Crystal  Space group  System  lab value  Method  Remark  Result
B2 LuZn  Pm-3m  -  volume 21.27 Å³/atom (diffraction)  PBEsol+D3(BJ)  -  average volume per atom 19 Å3/atom
Ni4Y2MgSi3  P-4m2  -  -  OFR2  doubtful: it includes the strain energy of another functional's geometry  enthalpy of formation -0.7 eV per atom
zircon-type scandium phosphate  I41/amd  under uniaxial strain of +2.4% in the [100] direction  unstrained ScPO4 (tetragonal, I41/amd): a = 6.578, c = 5.79 Å, density 3.7 g/cm³  r2SCAN meta-GGA  -  length of lattice vector c 5.766 Å; theoretical density 3.624 g/cm^3; mean nearest-neighbour (NN) spacing 1.641 Å; shortest Sc–neighbor distance in the first coordination shell 2.162 Å; distance from Sc to its farthest first-shell neighbor 2.258 Å; mean transverse strain ε_trans -0.337 %
Nb4BaO6  P4/mmm  -  -  DFT (PBEsol)  -  enthalpy of formation -2.6 eV per atom
Ag2Ni4Mg5Li7  Cm  +1% biaxial strain parallel to (001)  -  HSE06 hybrid DFT  -  theoretical bandgap energy 0.0 eV
TaYGe  P4/nmm  -  -  HISS  without LO-TO splitting  ω_max(Γ) 219 1/cm
TiIr  Pm-3m  at 8 GPa  -  AM05  doubtful  average vF 3.005 10⁵ m/s
AlFeLa2O6  P4/mmm  -  -  MACE-MPA-0 (machine-learned potential)  without LO-TO splitting  ω_max(Γ) 567 1/cm
InRu2Pa  Fm-3m  +0.8% biaxial strain parallel to (001)  -  PET-MAD-S 1.6 (machine-learned potential)  -  average volume per atom 18 Å3/atom
Cu2BiYTe4  P2/m  -  -  DFT (PBEsol)  -  average volume per atom 28 Å3/atom
Zn6MgS6Se  R3m  at 1 GPa  -  DFT (PBEsol)  -  me* 0.17 m0
V2HfSe6  C2/m  in the HfPt2Se6 lattice  -  optPBE-vdW  -  magnetic moment 0.2 μB per atom
In4SSeTe4  Cm  -  -  MS1  -  density of states within about 0.2 eV of the Fermi energy 0.147 states/eV per atom
gold(III) chloride  P21/c  at 8 GPa  -  GW (G0W0 from r²SCAN)  -  theoretical bandgap energy 2.3 eV
VLa4P2Se  P2/m  -  -  MACE-MPA-0 (machine-learned potential)  not the ground state  K0 60 GPa
Ca2BiInS5  Cmc21  -  -  N12  -  me* 0.31 m0